DFT-HSE06 run on silver selenogallate (P4₂/m) finished: calculated band gap = 3.5 eV [experiment: AgGaSe2 (I-42d): band gap 1.83 eV (direct)]
PBEsol+DMFT run on antiperovskite tetracobalt nitride finished: largest lasting moment of a d shell in the paramagnet = 1.705 μB, largest instantaneous moment of a d shell = 1.906 μB
DFT-r2SCAN run on HfNiGeSi (P4/nmm) finished: density = 9.183 g/cm³, mean distance to the nearest neighbour = 2.506 Å, lattice constant a = 3.749 Å, lattice constant c = 8.696 Å, mean distance from the Ni site to its 12 nearest neighbours = 2.607 Å
DFT-r2SCAN run on In₂Nb₃Hf (P1) finished: calculated band gap = 0.0 eV
DFT-PBEsol run on K2ZrF4Br2 (I4/mmm) finished: calculated band gap = 4.4 eV
DFT-HSE06 run on AlNi₁₂P₃ (P4/mmm) finished: energy of formation = -0.3 eV per atom
DFT-r2SCAN run on BeCuGaSe3 (Cc), +1% biaxial strain in the (001) plane finished: mean electron mass = 0.16 electron masses
DFT-PBEsol run on IrFeSc₂ (P4/mmm) finished: density of states within about 0.2 eV of the Fermi level = 0.955 states/eV per atom, mean Fermi velocity = 3.050 10⁵ m/s, spin polarisation near the Fermi level = -64.10 %, shear modulus (Hill average) = 70.07 GPa, Young's modulus (Hill average) = 181.4 GPa, elastic constant C11 = 233.2 GPa
PBEsol+SOC run on FeSrSb₂O₆ (R3), on the lattice of CaFeSb2O6 (remark: doubtful: the gap is so narrow that the bands may be crossed or inverted) finished: calculated band gap = 0.0 eV
DFT-PBEsol run on indium monoantimonide (Cmcm) finished: volume = 27 Å³ per atom [experiment: InSb (F-43m): volume 33.98 Å³/atom (diffraction)]
PET-OMat-S+D3(BJ) (machine-learned potential) run on CuSbSeTe (R3̄m) finished: elastic constant C44 = 9.66 GPa, Poisson's ratio (Hill average) = 0.344
DFT-r2SCAN run on Ag₂CaS₂ (P3̄m1), at 10 GPa finished: calculated band gap = 1.4 eV
DFT-PBEsol run on ordered GeS₀.₂Te₀.₈ (C2/m) finished: energy of formation = -0.1 eV per atom
DFT-r2SCAN run on Mn₄C₃O (R3̄m) finished: energy of formation = -0.4 eV per atom
DFT-HSE06 run on Ga₄Rh₂Zr₃ (P6̄), at 8 GPa finished: calculated band gap = 0.0 eV
DFT-r2SCAN run on Li2CoInF7 (Ima2) finished: largest spin moment on one atom = 2.750 μB
DFT-PBEsol run on GaPd₅P (P4/mmm) finished: volume = 14 Å³ per atom
PET-MAD-S 1.6 (machine-learned potential) run on Rh₂SrSiGe (I4mm) finished: bulk modulus = 82 GPa
DFT-r2SCAN run on WTiZr₂N₄ (C2/m), -1.5% biaxial strain in the (100) plane finished: volume = 11 Å³ per atom
DFT-HSE06 run on orthorhombic ZnSiN2 (Pna21), +5.4% shear strain between [100] and [010] finished: mean distance to the nearest neighbour = 1.812 Å, shortest distance from N to its first shell of neighbours = 1.728 Å, longest distance from N to its first shell of neighbours = 1.762 Å
DFT-HSE06 run on ZnAgGd₂ (P4/mmm) finished: calculated band gap = 0.0 eV
DFT-r2SCAN run on Cu₇Hg₃ (C2/m), +3% uniaxial strain along [001], other dimensions held finished: calculated band gap = 0.0 eV
PBEsol+DMFT run on WMoCo (P3m1) finished: largest lasting moment of a d shell in the paramagnet = 0.503 μB, largest instantaneous moment of a d shell = 1.766 μB, mass enhancement of the quasiparticles = 1.519
PET-OMAD-S (machine-learned potential) run on MoV₃Nb₂ (R3̄m), -1% biaxial strain in the (0001) plane finished: energy relative to the unstrained cell = 1.807 meV/atom, mean in-plane stress, positive in tension = -1.854 GPa
DFT-HSE06 run on Pb₃Mg₂Se₃S₂ (Imm2), -0.75% uniaxial strain along [100] finished: lattice constant a = 4.020 Å, lattice constant b = 5.924 Å, lattice constant c = 20.86 Å, density = 6.493 g/cm³, mean distance to the nearest neighbour = 2.767 Å, shortest distance from Pb to its first shell of neighbours = 2.830 Å
MVS run on Heusler-type trimanganese silicide finished: net moment = 1.8 μB per atom
HISS run on ordered NbSe₀.₇₅S₁.₂₅ (Cm), Cm order with 50% unlike pairs finished: density of states within about 0.4 eV of the Fermi level = 0.421 states/eV per atom
DFT-HSE06 run on BiGaCo₂Nb₂ (I4̄2d) (remark: doubtful) finished: mean electron mass = 0.92 electron masses
DFT-HSE06 run on AgCuSnTe3 (P21/m) finished: density of states within about 0.4 eV of the Fermi level = 0.361 states/eV per atom
WC run on Al₂ZnPt₅ (Cmmm) finished: density of states within about 0.2 eV of the Fermi level = 0.164 states/eV per atom
DFT (LDA) run on YIn₃Sc₂N₆ (P3m1) finished: volume = 12 Å³ per atom
r2SCAN+D3(BJ) run on NbTaO (P4mm) finished: density of states within about 0.2 eV of the Fermi level = 0.542 states/eV per atom